Ba5Sb2OSe (P4/mmm); DFT-PBEsol; volume per atom: 35.8 A^3/atom
Au7Ag2In2 (C2/m); DFT-PBEsol; volume per atom: 18.7 A^3/atom
monoclinic Ba2BiTaO6, under uniaxial strain of -1.5% in the [010] direction; DFT-r2SCAN; volume per atom: 15.7 A^3/atom
ZrGe2 (P4/nmm); rSCAN; volume per atom: 19.0 A^3/atom; vs experimental value: ZrGe2 (Cmcm): volume = 17.78 Å³/atom (diffraction)
BaTl2O4 (Cmcm); DFT-PBEsol; volume per atom: 15.5 A^3/atom
Sr2AuGa (R3m); DFT-r2SCAN; volume per atom: 35.6 A^3/atom
FeCo3Au3 (Cm); DFT-PBEsol; volume per atom: 13.6 A^3/atom
Hf2Al2NbN5 (R-3m); r2SCAN+SOC; volume per atom: 10.2 A^3/atom
Pb2ZrSnO6 (Pmm2); SevenNet-l3i5+D3(BJ) (machine-learned potential); volume per atom: 14.5 A^3/atom
EuSe2 (P4/nmm); DFT-PBEsol; volume per atom: 23.2 A^3/atom
Ta8Ge (I4/mmm); MS-B86bl; volume per atom: 17.5 A^3/atom
Hg2Zn3Se4Te (R3m), pressure: 4 GPa; SOGGA; volume per atom: 24.2 A^3/atom
In5Ga3Te4Se4 (P3m1), biaxially strained by -1% in the (0001) plane; rev-vdW-DF2; volume per atom: 30.6 A^3/atom
SrEuAg2Cu2Ge4 (C222); DFT-PBEsol; volume per atom: 19.0 A^3/atom
Mn2NiO8 (P-3), FM configuration; LDA+U (remark: doubtful: the cell isn't fully relaxed); volume per atom: 12.1 A^3/atom
chalcopyrite CdSnP2 (I-42d); DFT-HSE06; volume per atom: 25.5 A^3/atom
BaCdCu2P2 (P-3m1); OFR2; volume per atom: 19.0 A^3/atom
TiSb3P (Pm), under uniaxial strain of +2% in the [010] direction; DFT (LDA); volume per atom: 23.0 A^3/atom
CaInBr6 (Fm-3m); DFT-r2SCAN; volume per atom: 42.3 A^3/atom
beta-KrF2 (P42/mnm); rVV10; volume per atom: 19.7 A^3/atom
K3LuH2F4 (C2/m); r2SCAN+rVV10; volume per atom: 18.4 A^3/atom
Cu2ZnSnSSe3 (P1); DFT-PBEsol; volume per atom: 21.9 A^3/atom
AlGaN2 (R-3m); DFT-r2SCAN; volume per atom: 8.8 A^3/atom
CdHgZn4Se6 (P3m1); DFT-HSE06; volume per atom: 25.2 A^3/atom